Computed values

Q: What does revPBE give for PbGe (F-43m) ((110) plane strained biaxially by +2.25%, remaining dimensions unchanged)?
A: The density of states within about 0.2 eV of the Fermi energy is 0.219 states/eV per atom and the Fermi velocity averaged over the Fermi surface is 7.471 10⁵ m/s.

As measured, Mg2Sn (Fm-3m) at ambient pressure has a volume of 25.80 Å³/atom (diffraction).
Task: estimate the DFT-PBEsol result for antifluorite Mg2Sn (Fm-3m) (at 2 GPa).
Answer: volume 24.6 Å^3/atom

Q: What does DFT-PBEsol give for Ga2PAs (P3m1) (-3% biaxial strain in the (0001) plane)?
A: The out-of-plane strain normal to (0001) is 1.234 %.

Task: estimate the PET-OMat-S (machine-learned potential) result for Sn3GeO8 (C2/m) (-1.6% uniaxial deformation along [010]).
Answer: E_strained − E_unstrained 2.998 meV/atom and σ (uniaxial, tension positive) -5.063 GPa

Task: estimate the DFT-r2SCAN result for Sr2PbSnO6 (I4/m) (at 6 GPa).
Answer: harmonic mean of the directional hole effective masses 0.961 mₑ

Task: estimate the DFT-PBE result for Ge2HfZrO6 (P4/mmm) (remark: doubtful: it includes the strain energy of another functional's geometry).
Answer: ΔEf -2.23 eV per atom

Q: What does AM05 give for FeCu3 (Fm-3m)?
A: The volume is 11.4 Å^3/atom.

Q: What does optB88-vdW give for NbGe2Sb (P3m1) (remark: doubtful: it includes the strain energy of another functional's geometry)?
A: The ΔEf is 0.30 eV per atom.

Task: estimate the DFT (LDA) result for Al3ScN4 (Pm-3m).
Answer: mean high-frequency relative permittivity 6.622

Task: estimate the PET-MAD-S 1.6 (machine-learned potential) result for TiZr2HfN4 (Pmm2) ((001)-plane biaxial strain: +2%).
Answer: E_strained − E_unstrained 15.49 meV/atom and ⟨σ∥⟩ (tension positive) 10.64 GPa

Task: estimate the SevenNet-0 (machine-learned potential) result for Ga2InYO6 (R3) ((10-10)-plane biaxial strain: +2%).
Answer: volume 12.3 Å^3/atom

Task: estimate the DFT-PBE result for SnGeSi2O8 (R3m) (remark: doubtful).
Answer: harmonic mean of the directional hole effective masses 2.444 mₑ

Q: What does PBE+D3(BJ) give for PbOS (P4/nmm) (lattice parameters set to MoOS values)?
A: The density of states within about 0.2 eV of the Fermi energy is 0.526 states/eV per atom.

Q: What does PBE+D3(BJ) give for AlBNSb (P-6m2)?
A: The volume is 16.0 Å^3/atom.

Q: What does DFT-PBE give for Pb2SbBr (P3m1)?
A: The harmonic mean of the directional hole effective masses is 0.480 mₑ.

Q: What does PET-OMat-S (machine-learned potential) give for Ge2SSe (Pmc21) (remark: doubtful: it includes the strain energy of another functional's geometry)?
A: The energy relative to the Pmn21 ordering is -0.505 meV/atom.

In experiments on AlGaO3 (alloy, R-3c), the band gap is 6.45 eV (film, XPS energy-loss onset).
Q: What does HSE06@PBE give for AlGaO3 (R-3) ((10-10)-plane biaxial strain: +2.4%)?
A: The theoretical minimum direct energy gap is 5.081 eV.

Q: What does PW91 give for AgLiTa2O6 (Cmmm)?
A: The theoretical bandgap is 1.64 eV.

Measurements on SnS (Fm-3m) at ambient pressure find a volume of 24.39 Å³/atom (diffraction).
Task: estimate the DFT-PBEsol result for rock-salt SnS (Fm-3m) (at a pressure of 2 GPa).
Answer: volume 23.0 Å^3/atom

Q: What does HSE06@PBE give for GeSi2 (P-3m1) (+2.4% uniaxial deformation along [1-100])?
A: The theoretical bandgap is 0.97 eV.

In experiments on unstrained Ga0.25Al0.75As (alloy, F-43m), the band gap is 2.0 eV (300 K, indirect, Schottky barrier photoresponse).
Q: What does DFT-PBEsol give for Al3GaAs4 (Amm2) (-1.5% uniaxial deformation along [100])?
A: The theoretical bandgap is 1.03 eV.

Q: What does DFT-r2SCAN give for 33R-SiC (+1.5% uniaxial deformation along [11-20])?
A: The E_strained − E_unstrained is 3.477 meV/atom and the σ (uniaxial, tension positive) is 7.209 GPa.

Q: What does SCAN give for BaSrHf2O6 (P4/mmm) (+0.5% uniaxial strain along [001])?
A: The volume is 14.0 Å^3/atom.

Task: estimate the rev-vdW-DF2 result for GeSnBr2I2 (R3m).
Answer: volume 34.8 Å^3/atom

Task: estimate the DFT-PBE result for Mo2SbS2 (P21/m) ((001)-plane biaxial strain: -3%).
Answer: density of states within about 0.2 eV of the Fermi energy 0.357 states/eV per atom, E_strained − E_unstrained 19.92 meV/atom and ⟨σ∥⟩ (tension positive) -5.667 GPa

Task: estimate the MACE-MPA-0 (machine-learned potential) result for Al3Ga2InAs6 (P31m).
Answer: bulk elastic modulus 68 GPa

Q: What does DFT-r2SCAN give for Mg2SSe (P3m1)?
A: The electron effective mass m* is 0.25 mₑ.

Q: What does DFT-PBE give for GaIn3O6 (R-3) (R-3 site ordering, fraction of unlike pairs = 50%)?
A: The energy relative to the R3 ordering is 6.417 meV/atom.

As measured, PtFe (P4/mmm) has an ordered moment of 2.8 μB (for Fe, by neutron diffraction, on a bulk sample).
Q: What does SCAN give for L10 PtFe (P4/mmm) ((001) plane strained biaxially by +1.5%, remaining dimensions unchanged)?
A: The density of states within about 0.2 eV of the Fermi energy is 0.620 states/eV per atom, the Fermi velocity averaged over the Fermi surface is 5.335 10⁵ m/s, the spin polarization near EF is -57.12 %, the highest spin moment of any atom is 3.279 μB, the E_strained − E_unstrained is 8.220 meV/atom and the ⟨σ∥⟩ (tension positive) is 7.048 GPa.

Task: estimate the DFT (LDA) result for hcp Mg (P63/mmc) (+1.5% uniaxial deformation along [11-20]).
Answer: lowest Γ-point phonon frequency excluding acoustic modes (imaginary reported as negative) 130.3 cm^-1

Task: estimate the DFT-r2SCAN result for Ag3LaBa2O7 (Pmmm).
Answer: ρ 6.850 g cm⁻³, average nearest-neighbor distance 2.218 angstrom, lattice constant a 4.040 angstrom, b 4.180 angstrom, lattice parameter c 12.19 angstrom and mean first-shell distance at the Ag site 2.104 angstrom

Task: estimate the RPBE result for a sheet of SnVSe3S (isotropic in-plane strain of +1.6%) (remark: doubtful).
Answer: density of states within about 0.2 eV of the Fermi energy 0.423 states/eV per atom and spin polarization near EF 52.30 %